First-principles data

Task: estimate the DFT-r2SCAN result for high-pressure orthorhombic iron tetraphosphide.
Answer: calculated electronic band gap 1.10 eV
In experiments on FeP4 (monoclinic, P21/c), the band gap is 0.32 eV (300 K, thermal gap, twice the resistivity activation energy, resistivity vs temperature).

Task: estimate the r²SCAN+D3(BJ) result for niobium titanium molybdenum sulfide (NbTiMoS6) (space group P3m1) (-1% equibiaxial strain in (0001)).
Answer: lattice parameter a 3.243 Å, c 18.15 Å, mass density 4.310 g/cm^3, ⟨dNN⟩ 2.425 Å, minimum first-shell distance around Ti 2.407 Å and first-shell Ti bond distance (max.) 2.409 Å

Task: estimate the r²SCAN+D3(BJ)-ATM result for ordered MgHfSb0.5As0.5 (space group Cmcm) (+0.5% equibiaxial strain in (001)).
Answer: V/N 21.4 Å^3/atom

Q: What does DFT (LDA) give for uranium monoarsenide (space group Pm-3m)?
A: The V/N is 19.9 Å^3/atom.
When UAs (Fm-3m) is measured, the volume is 23.96 Å³/atom (diffraction).

Task: estimate the DFT-PBEsol result for barium thallium oxide (BaTlO3) (space group Pm-3m).
Answer: bulk elastic modulus 106 GPa

Q: What does DFT-HSE06 give for La3Cu2Sn4 (space group C2/m) (+1% biaxial strain in the (100) plane)?
A: The calculated electronic band gap is 0.00 eV.

Task: estimate the DFT-r2SCAN result for scandium yttrium gallium nitride (Sc3Y2Ga2N7) (space group R3m) (at p = 3 GPa).
Answer: (V − V0)/V0 -1.446 %

Task: estimate the vdW-DF-cx result for COTe (space group R3m) (uniaxial strain ∥ [11-20]: -1%).
Answer: V/N 27.4 Å^3/atom

Q: What does DFT-HSE06 give for NaScAg2Cl6 (space group R3) (at 6 GPa)?
A: The lattice parameter a is 6.627 Å, the c is 16.77 Å, the mass density is 3.878 g/cm^3 and the ⟨dNN⟩ is 2.476 Å.

Q: What does DFT-r2SCAN give for Fe3Al4 intermetallic (space group I4/mmm)?
A: The electronic density of states near the Fermi level (within about 0.2 eV) is 0.582 states/eV per atom, the DOS spin polarization near EF is -39.13 % and the highest spin moment of any atom is 2.463 μ_B.

Q: What does MS-PBEl give for LaInGeN2O2 (space group P3m1) (on the lattice of LaYGeN2O2)?
A: The calculated electronic band gap is 0.99 eV.

Task: estimate the DFT-HSE06 result for ordered Co2TaSi1.5Ge0.5 (space group Amm2) (using the Co4V2Si3Ge cell parameters).
Answer: electronic density of states near the Fermi level (within about 0.2 eV) 0.330 states/eV per atom